compound; space group; case; observed; functional; remark; result
bct tin; I4/mmm, No. 139; -; volume = 29.51 Å³/atom (diffraction); revPBE; -; volume 28.8 Å³ per atom
SnCd₂Se₂Te; P3m1, No. 156; at a pressure of 3 GPa; -; DFT-LDA; -; density of states within about 0.2 eV of the Fermi level 0.137 states/eV per atom
Sr₂HfTiO₆; P4/mmm, No. 123; +2.4% [001] uniaxial strain; -; DFT (PBEsol); -; "lattice constant a 5.615 Å; lattice constant c 4.115 Å; density 6.369 g/cm³; mean distance to the nearest neighbour 2.142 Å; shortest distance from O to its first shell of neighbours 1.931 Å; longest distance from O to its first shell of neighbours 2.058 Å"
ordered MoS₀.₂₅Se₁.₇₅; Pm, No. 6; biaxially strained by +1.5% in the (001) plane, cell otherwise fixed; -; GFN1-xTB (tight binding); doubtful: it relaxed to a cell whose proportions differ from the given one's by over 8%; mean electron mass 0.94 electron masses
NiV2O6; -; sheet, +0.5% biaxial strain in its plane; -; PBEsol+U; -; net moment 0.22 μB per atom
ordered Sn₀.₂Si₀.₃Ge₀.₅; R3m, No. 160; -; -; DFT (PBEsol); -; energy of formation 0.08 eV per atom
rock-salt BaTe; Fm-3m; +2.4% uniaxial strain along [001]; -; PBEsol0; -; computed band gap 2.76 eV
Hf₂Ti₃VN₆; Cm, No. 8; +1% [001] uniaxial strain; -; DFT (r2SCAN); -; volume 10.2 Å³ per atom
ZnAl₂Se₄ (zinc aluminum selenide); Aem2, No. 39; -; -; DFT (r2SCAN); doubtful: it includes the strain energy of another functional's geometry; energy relative to the I-4 order 16.01 meV/atom
Ge₂N₂O; Cmc2₁, No. 36; -; volume = 13.68 Å³/atom (diffraction); MACE-MPA-0 (machine-learned potential); -; volume 14.2 Å³ per atom
NbVO₄; I4₁md, No. 109; -4.5% [001] uniaxial strain; -; DFT (r2SCAN); -; "density of states within about 0.4 eV of the Fermi level 0.214 states/eV per atom; spin polarisation near the Fermi level 81.58 %; largest spin moment on one atom 1.644 μB"
Al₅GaAs₆; P31m, No. 157; -; -; DFT (PBEsol); doubtful: it includes the strain energy of another functional's geometry; energy of formation -0.40 eV per atom
ordered PtTe₀.₅Se₁.₅; P2/m, No. 10; -; -; DFT-LDA; doubtful; density of states within about 0.4 eV of the Fermi level 0.296 states/eV per atom
YPb₂TaO₆; Amm2, No. 38; -; -; r2SCAN+rVV10; -; mean electron mass 0.42 electron masses
HfTi₃AlN₃; P6̄m2, No. 187; -1% [112̄0] uniaxial strain; -; DFT (PBE); -; density of states within about 0.4 eV of the Fermi level 0.274 states/eV per atom
LiFeP; P4/nmm; +4.5% uniaxial strain along [110]; -; DFT (PBEsol); -; "density of states within about 0.2 eV of the Fermi level 0.506 states/eV per atom; energy relative to the unstrained cell 14.99 meV/atom; uniaxial stress, positive in tension 7.930 GPa"
ReFePtNi; Pmmm; -; -; DFT (PBEsol); "not the ground state; doubtful: it includes the strain energy of another functional's geometry"; energy of formation 0.07 eV per atom
NbOS; Cmmm, No. 65; -; -; DFT (PBE); -; volume 15.6 Å³ per atom
PtNiAl₄; I422, No. 97; -; -; DFT (PBE); -; volume 15.3 Å³ per atom
RuNiCu₃; I4mm, No. 107; -0.8% (110) biaxial strain; -; DFT (PBEsol); -; volume 11.6 Å³ per atom
stannite-type CZTS; -; -; -; optB88-vdW; doubtful: so small a gap may close between the k-points; computed band gap 0.04 eV
ordered In₀.₂₅Al₀.₇₅Sb; P4̄m2, No. 115; cell parameters taken from GaAl₃Sb₄; -; DFT-LDA; -; "shear modulus (Hill average) 27.40 GPa; Young's modulus (Hill average) 72.24 GPa; elastic constant C11 109.2 GPa; elastic constant C12 36.04 GPa; elastic constant C13 53.97 GPa"
WS2; P63/mmc; +2.4% biaxial strain in the (0001) plane; WS2 (P63/mmc): smallest direct gap = 1.97 eV (roughly, as the A exciton's energy, at an unstated temperature, by spectroscopic ellipsometry, on exfoliated multilayer flakes); DFT-LDA; -; computed smallest direct gap 1.559 eV
CsKHfF₆; P3m1, No. 156; +2.4% (0001) biaxial strain; -; DFT (PBE); -; "energy relative to the unstrained cell 2.981 meV/atom; mean in-plane stress, positive in tension 0.987 GPa"
Hf₂ZrC₂N; P3m1, No. 156; +1.2% (0001) biaxial strain; -; RPBE; -; computed band gap 0.00 eV
In₂GaAlN₄; P2₁, No. 4; under +3% shear between [100] and [010]; -; PET-MAD-S 1.6 (machine-learned potential); -; lowest optical phonon at the zone centre (negative if imaginary) 104.0 cm⁻¹
B2 TiPd; Pm3̄m, No. 221; -; -; DFT (r2SCAN); doubtful: the cell is unstable against strain in DFT; "elastic constant C11 161.7 GPa; elastic constant C12 171.7 GPa; elastic constant C44 44.16 GPa"
La₈Te; P6̄2m, No. 189; -; -; revPBE; -; density of states within about 0.2 eV of the Fermi level 1.480 states/eV per atom
tetragonal NbRu; -; at a pressure of 12 GPa; NbRu (P4/mmm) at ambient pressure: volume = 15.21 Å³/atom (diffraction); PET-OMat-S (machine-learned potential); -; volume 15.3 Å³ per atom
Pb₆SeS₂Te₃; P31m, No. 157; -; -; SevenNet-0 (machine-learned potential); without LO-TO splitting; top optical phonon 191 cm⁻¹
W₂MoN₃; Amm2, No. 38; -; -; DFT (PBEsol); -; volume 10.0 Å³ per atom
Hf₆C₅N; P3̄m1, No. 164; -; -; PW91; doubtful: it includes the strain energy of another functional's geometry; energy of formation -1.18 eV per atom